Within r²SCAN+rVV10, NbCrP3 [Pmc21] is found to have a density of 5.35 g/cm³, an energy above competing phases of 136 meV/atom, a cohesive energy of 4.81 eV/atom and a states at Fermi level of 0.18 per eV per atom.

SnMo2Se5 (tin molybdenum selenide) [P21/c] was studied in r²SCAN+rVV10, where its volume equals 23 Å³/atom.

Within r2SCAN meta-GGA, Mn4Al3Si5 (manganese aluminum silicide) [P4mm] is found to have a bulk modulus of 113 GPa.

Within r2SCAN meta-GGA, BaNiAlSi2 (barium nickel aluminum silicide) [P42/mmc] is found to have a volume of 19 Å³/atom.

Ge2SiS6 [Ibam] was studied in r²SCAN+rVV10, where its volume equals 25 Å³/atom.

Within rev-vdW-DF2, Rb2KI2 (rubidium potassium iodide) [P3m1] is found to have a formation energy of -1.2 eV/atom.

the Nb-W-Co compound NbWCo2 [C2/m] was studied in r2SCAN meta-GGA, where its volume equals 14 Å³/atom.

Within r2SCAN meta-GGA, Ba2AgP2O8 [C2/m] is found to have a shear modulus of 24 GPa and a Young's modulus of 64 GPa.

Within r²SCAN+rVV10, cubic N2O4 (without spin polarization) is found to have a volume of 12 Å³/atom. Measurements on N2O4 (Im-3) find a volume of 12.94 Å³/atom (100 K, diffraction).

NaI (sodium iodide) [P63/mmc] was studied in r2SCAN meta-GGA, where its density equals 3.69 g/cm³, its energy above competing phases equals 13 meV/atom and its cohesive energy equals 2.64 eV/atom. Experimentally, NaI (Fm-3m) has a density of 3.67 g/cm³ (undoped). Experimentally, NaI (NaCl structure, Fm-3m) has a cohesive energy of 2.5 eV per atom.

Within PET-MAD, harmonic, on a structure that the potential relaxed and DFT didn't, AlMgPO [P2] is found to have a lowest optical phonon at Γ (negative if imaginary) by a learned potential of 35 cm⁻¹, a highest phonon at Γ without the LO shift by a learned potential of 722 cm⁻¹, a lowest phonon among the waves that double the cell (negative if imaginary) by a learned potential of 18 cm⁻¹, a most imaginary phonon (negative, or 0 if there is none) by a learned potential of 0 cm⁻¹, a top of the phonon spectrum by a learned potential of 723 cm⁻¹ and a mean phonon frequency by a learned potential of 348 cm⁻¹.

Within r2SCAN meta-GGA, LaRhB (lanthanum rhodium boride) [Cmmm] is found to have a formation energy of -0.7 eV/atom.

the Zr-Ti-Cu compound ZrTi2Cu [Cmcm] was studied in r2SCAN meta-GGA, where its density equals 5.97 g/cm³, its energy above competing phases equals 86 meV/atom, its cohesive energy equals 4.74 eV/atom and its states at Fermi level equals 1.06 per eV per atom.

Within r2SCAN meta-GGA, ZnCr4N3 (zinc chromium nitride) [Cmcm] is found to have a largest atomic moment of 2.33 μB, a magnetisation of 0.00 T, a size of the spin polarisation at Fermi level of 0.00 % and a lead of parallel spins over the best other order of -227.1 meV per magnetic atom.

GaSnTe (gallium tin telluride) [R-3m] was studied in r²SCAN+rVV10, where its shear modulus equals 16 GPa and its Young's modulus equals 40 GPa.

the Ti-Fe-Be compound TiFeBe4 [P-6m2] was studied in r2SCAN meta-GGA, where its largest atomic moment equals 1.99 μB, its magnetisation equals 0.00 T, its size of the spin polarisation at Fermi level equals 0.00 % and its lead of parallel spins over the best other order equals -183 meV per magnetic atom.